formula, space group, system, method, remark, theoretical minimum direct band gap [eV], measured
SnCs2BrI3, "Immm, orthorhombic", "(100) surface plane, 5.8 Å thin film", HISS, -, 2.432, -
CdO (cadmium oxide), -, "(110) slab, ca. 11 Å thick, outermost cadmium exchanged for zinc", HSE03, -, 1.909, -
WYN3, "C2/c, monoclinic", "(001) surface plane, 11.6 Å thin film", HSEsol, -, 2.594, -
wolframite indium niobate, -, "(010) surface plane, 11.6 Å thin film", HSE06, -, 4.906, -
YLaO2Te, "I4mm, tetragonal", "(100) surface plane, 8.0 Å thin film", HSE06, -, 1.815, -
ReTe2 (rhenium ditelluride), "P-1, triclinic", -, HSE12, -, 1.488, -
LiCs2Sb, "Cmcm, orthorhombic", "(010) surface plane, 17.5 Å thin film", rev-vdW-DF2, -, 0.227, -
TlI3 (thallium triiodide), "Pnma, orthorhombic", -, HSE12s, -, 2.622, -
Cs2AgRhF6, Fm-3m, "(110) surface, 12.4 Å film", HSE06, -, 3.062, -
LiCdBO3 (lithium cadmium borate), "P-1, triclinic", "(110) surface plane, 8.8 Å thin film", r²SCAN+D3(BJ), -, 2.886, -
ordered In0.5Al0.5P0.25As0.75, "P3m1, trigonal", "(11-20) surface plane, 10.3 Å thin film", HSE06, -, 1.952, -
ordered MoS0.5Se0.5Te, "Cm, monoclinic", "ultrathin sheet, 2-layer-thick film", HSE06+D3, -, 1.617, -
SrH2PbO2Br2, "Cm, monoclinic", "(010) surface plane, 8.1 Å thin film", TM, -, 3.454, -
Cs2PoI6, "Fm-3m, cubic", "(111) surface plane, 20.3 Å thin film", BLYP+D3(BJ), -, 1.168, -
Hg2MgTe3, "Imm2, orthorhombic", "(100) surface plane, 9.2 Å thin film", LDA, -, 1.076, -
BaLiP, "P63/mmc, hexagonal", "(11-20) surface plane, 11.2 Å thin film", HSEsol, -, 1.263, -
GaBiO3, "Pmc21, orthorhombic", "(010) surface plane, 5.9 Å thin film", r²SCAN, -, 2.457, -
HfLa2CaO6, "P21/c, monoclinic", "(010) surface plane, 11.9 Å thin film", HSE06, -, 4.653, -
In3PAs2, "Imm2, orthorhombic", -, HSE06, -, 0.687, "In3PAs2 (alloy, F-43m): band gap 0.7 eV (0 K, transmission edge and photoluminescence)"
ordered ZnS0.2Se0.6Te0.2, "R3m, rhombohedral", "(11-20) surface plane, 8.0 Å thin film", HSE12, -, 3.023, -
ordered In0.8Al0.2P0.4Sb0.6, "Cm, monoclinic", "(010) surface plane, 4.4 Å thin film", HSE06, -, 2.043, -
In2Al3As5, Cm, "(010) surface, 4.1 Å film", HISS, -, 2.853, -
OsSrO3, "C2/m, monoclinic", "(001) surface plane, 16.4 Å thin film", MS-B86bl, doubtful: the gap is so narrow that the bands may be crossed or inverted, 0.138, -
Sc2Ge2Te5, "Cm, monoclinic", "(010) surface plane, 11.7 Å thin film", HSE06, -, 1.762, -